DFT results

We ran hybrid DFT (HSE06) on rosiaite (lead metaantimonate) and found that its calculated least direct gap is 3.73 eV and its calculated band gap with spin-orbit coupling is 3.19 eV. Experimentally, it has an optical gap of 3.54 eV (taking the edge as indirect, at an unstated temperature, by diffuse reflectance, on a powder). When monoclinic MoZnSi₂N₄Cl₂ (space group Pc) is calculated with hybrid DFT (HSE06), the calculated least direct gap is 2.53 eV, the calculated band gap with spin-orbit coupling is 2.32 eV, the density is 3.34 g/cm³ and the energy above competing phases is 5 meV/atom. We ran r²SCANh on triclinic Sn₄In₇Zn₄MoSb₁₅Br (space group P1) and found that its calculated least direct gap is 0.65 eV, its density is 5.65 g/cm³ and its energy above competing phases is 95 meV/atom. We ran hybrid DFT (HSE06) on tetragonal GaSrNaTeO₆ (space group I4̄) and found that its calculated least direct gap is 2.63 eV.